DFT results

## LiMnI3 (space group C2/m)
r2SCAN+U+rVV10 results
bulk elastic modulus: 13 GPa

## MnCoAl5 (space group P4/mmm)
DFT-r2SCAN results
degree of elongation of the equilibrium particle shape: 1
degree of flatness of the equilibrium particle shape: 1.11
percentage of total facet area from the dominant form in the equilibrium morphology: 41 %
weighted surface energy γ̄ (Wulff shape): 1.45 J/m²
E_f of a 5 nm nanoparticle: -0.109 eV per atom
Wadell sphericity of the Wulff polyhedron: 0.96

## Cu5Zn8 (space group I-43m), (110) surface
DFT-PBEsol results
work function φ: 4.7 eV

## orthorhombic tricopper germanide, (001) surface plane
DFT-r2SCAN results
*H2O adsorption energy ΔE from r2SCAN: -0.38 eV
*NH3 adsorption energy ΔE from r2SCAN: -0.65 eV
adsorption energy of H2O relative to that of NH3 at the r²SCAN level: 0.269 eV

## antifluorite dimagnesium silicide, (331) surface plane
r2SCAN+rVV10 results
E_surf: 0.9 J/m²

## orthorhombic Ca2Ni2Cu intermetallic (space group Immm, orthorhombic)
DFT-r2SCAN results
heat of formation: -0.1 eV per atom

## tetragonal Ba8Sr2AgAu3O16 (space group P-4m2, tetragonal)
DFT-r2SCAN results
heat of formation: -2.1 eV per atom

## defect chalcopyrite HgIn2Te4 (space group I-4, tetragonal)
r2SCAN+rVV10 results
ρ: 6.35 g/cm^3
E_compound − E_competing phases: -16 meV atom⁻¹
cohesive energy (E_coh): 2.67 eV per atom
experimental value: density = 6.3 g/cm³ (defect chalcopyrite (uncertain))

## triclinic Mg2AlAsN4 (space group P1, triclinic)
DFT-HSE06 results
calculated lowest direct bandgap: 3.88 eV
bandgap calculated with spin–orbit coupling (SOC): 3.88 eV

## orthorhombic CuMg2InSe4 (copper magnesium indium selenide) (space group Pmn21, orthorhombic)
a search for surface states (r2SCAN) results
calculated portion of the bandgap spanned by surface states: 0.04 eV
calculated band gap narrowing due to occupied surface states: 0.04 eV
calculated intrusion of empty surface bands into the bulk gap: 0.00 eV

## rhombohedral In2BiTe (indium bismuth telluride) (space group R-3m, rhombohedral), (10-14) surface plane
DFT-r2SCAN results
work function φ: 4.3 eV

## orthorhombic LaMn4Si2 (lanthanum manganese silicide) (space group Cmmm, orthorhombic)
DFT-PBEsol results
modulus of rigidity: 116 GPa
Young's modulus (Y): 280 GPa

## CeMnGe (space group P4/nmm)
DFT-r2SCAN results
calculated energy gap: 0.0 eV

## Nb3C (space group Pmmn)
DFT-r2SCAN results
ρ: 7.89 g/cm^3
E_compound − E_competing phases: 80 meV atom⁻¹
cohesive energy (E_coh): 7.07 eV per atom
density of states at the Fermi level: 0.47 per eV per atom

## orthorhombic YIrGe2 (yttrium iridium germanide) (space group Immm, orthorhombic)
DFT-r2SCAN results
calculated energy gap: 0.0 eV

## tetragonal Rb2CdSnTe4 (rubidium cadmium tin telluride) (space group I-42m, tetragonal)
an optimally tuned hybrid (PBE-based) results
tuned percentage of short-range HF exchange: 33.7 %
Wannier spread Ω of the orbital used for tuning: 3.07 Å²

## tetragonal ZrVGe (zirconium vanadium germanide) (space group I4/mmm, tetragonal), (001) surface plane
DFT-PBEsol results
work function φ: 3.1 eV

## hexagonal RbTi3Te5 (rubidium titanium telluride) (space group P6/mmm, hexagonal)
r2SCAN+rVV10 results
average volume per atom: 29 Å³ per atom

## monoclinic ordered HgGeAs1.5P0.5 (space group C2, monoclinic), (40-1) surface plane
r2SCAN+rVV10 results
E_surf: 0.7 J/m²

## cubic Ti7TaC8 (titanium tantalum carbide) (space group Fm-3m, cubic), (100) surface plane
DFT-r2SCAN results
E_surf: 1.8 J/m²

## indium monophosphide
HSE06 with spin-orbit coupling where it matters, averaged at 300 K, over all directions results
average hole effective mass (HSE06): 0.54 m_e
experimental value: hole mass = 0.6 m_e (300 K)

## cubic NaB6 (sodium boride) (space group Pm-3m, cubic)
DFT-PBEsol results
modulus of rigidity: 79 GPa
Young's modulus (Y): 200 GPa

## ε-indium sulphide, (0001) surface plane
band alignment (HSE06, as a correction to r2SCAN+rVV10) results
barrier height min(Φe, Φh) from CdTe at the HSE06 level: -1.69 eV
HSE06 hole injection barrier from CdTe at the lowest-energy surface: 1.59 eV
HSE06 conduction band offset relative to CdTe for the most stable surface: -1.69 eV

## NbCoRu (space group P63/mmc)
DFT-r2SCAN results
net magnetization: 0.0 μ_B/atom

## tetragonal stannic sulfide (space group I-42d, tetragonal)
r2SCAN+rVV10 results
net magnetization: 0.0 μ_B/atom

## tetragonal ScPd5Sb (scandium palladium antimonide) (space group P4/mmm, tetragonal)
DFT-r2SCAN results
bulk elastic modulus: 148 GPa

## orthorhombic Ti2AlSi3 (titanium aluminum silicide) (space group Amm2, orthorhombic)
r2SCAN+rVV10 results
net magnetization: 0.0 μ_B/atom

## cubic Sc4C3 (scandium carbide) (space group I-43d, cubic)
r2SCAN+rVV10 results
heat of formation: -0.7 eV per atom

## orthorhombic Y3GaO6 (yttrium gallium oxide) (space group Cmc21, orthorhombic)
DFT-HSE06 results
calculated lowest direct bandgap: 5.54 eV
bandgap calculated with spin–orbit coupling (SOC): 5.42 eV
experimental value: band gap = 5.49 eV (powder, UV-visible absorption)

## Nd2MnRhO6 (space group P21/c)
HSE06, on the structure from r2SCAN, of the electrons alone, at long wavelengths results
n_max − n_min: 0.064
refractive index: 2.404

## tetragonal Ni4Al intermetallic (space group I4/m, tetragonal)
DFT-r2SCAN results
calculated energy gap: 0.0 eV

## tetragonal TmBi2O4Br (space group P4/mmm, tetragonal)
DFT-r2SCAN results
heat of formation: -2.2 eV per atom